## K4NiPdTe4 in C2/m
LDA results
calculated minimum direct band gap: 0.509 eV

## BaMoO4 in I41/a, pressurized to 16 GPa
GGA-PBEsol results
calculated minimum direct band gap: 3.944 eV
expt.: BaMoO4 (scheelite, I41/a) at ambient pressure: optical gap 4.5 eV (powder, ball-milled 5 h at 500 rpm, crystallite size 24 nm, UV-Vis absorption)

## C8H12O4 in P-1
LDA results
calculated minimum direct band gap: 3.166 eV

## Ga4NP2As in Pmm2
AM05 results
calculated minimum direct band gap: 0.231 eV

## ordered Mg0.25Cd0.75Po in P-43m
HSE06 results
calculated minimum direct band gap: 0.562 eV

## InBr in Cmcm, (010) biaxial strain, ε = -1.5%
GGA-PBEsol results
calculated minimum direct band gap: 0.870 eV
expt.: unstrained InBr (Cmcm): smallest direct gap 2.33 eV (2 K, polarised reflection)

## Ga2Al2NAs3 in P-4m2
N12-SX results
calculated minimum direct band gap: 1.292 eV
median of the optical transition energies: 5.410 eV

## YCuSe2 in C2/m
r²SCAN results
calculated minimum direct band gap: 1.478 eV